Benchmark for ZnAl2O4 spinel

Thermal expansion at 300 K
- calculated, fully quasi-harmonic phonons in HSE06 (with r²SCAN's k-mesh correction): 5.9 10⁻⁶/K
- calculated, first-order quasi-harmonic phonons in HSE06 (with r²SCAN's k-mesh correction): 5.8 10⁻⁶/K
- calculated, r2SCAN: 5.7 10⁻⁶/K
- calculated, a learned potential, quasi-harmonic to first order, on a structure that the potential relaxed and DFT didn't: 5.3 10⁻⁶/K
- calculated, r²SCAN, quasi-harmonic to first order: 5.7 10⁻⁶/K
- expt.: 8.72 10⁻⁶/K (298 to 1273 K)

Highest zone-center phonon (calculated without LO-TO splitting)
- calculated, revPBE: 725 cm⁻¹
- calculated, LDA: 774 cm⁻¹
- calculated, PBE+D3: 755 cm⁻¹
- calculated, r²SCAN0: 811 cm⁻¹
- calculated, HSE06: 785 cm⁻¹
- calculated, SCAN: 789 cm⁻¹
- calculated, vdW-DF3-opt2: 752 cm⁻¹
- calculated, PBE: 737 cm⁻¹
- calculated, r2SCAN: 781 cm⁻¹
- calculated, AM05: 750 cm⁻¹
- calculated, LAK: 788 cm⁻¹
- calculated, PBE0: 786 cm⁻¹
- calculated, PBEsol: 754.4 cm⁻¹
- calculated, rigid-ion Morse (force field): 959.5 cm⁻¹
- expt.: 758 cm⁻¹ (single crystal, Raman)

C44
- calculated, r²SCAN0: 158 GPa
- calculated, r2SCAN: 149 GPa
- calculated, RPBE: 132 GPa
- calculated, revPBE: 133 GPa
- calculated, AM05: 140 GPa
- calculated, PBE+D3: 139 GPa
- calculated, PBE: 134.1 GPa
- calculated, HSE06: 151 GPa
- calculated, PBE0: 151 GPa
- calculated, r²SCAN+D3: 150 GPa
- calculated, PBEsol: 139 GPa
- calculated, SevenNet-0 (machine-learned potential): 122.5 GPa
- calculated, LDA: 147 GPa
- calculated, optB88-vdW: 141 GPa
- expt.: 139 GPa (spinel, single crystal, 298 K, Brillouin scattering)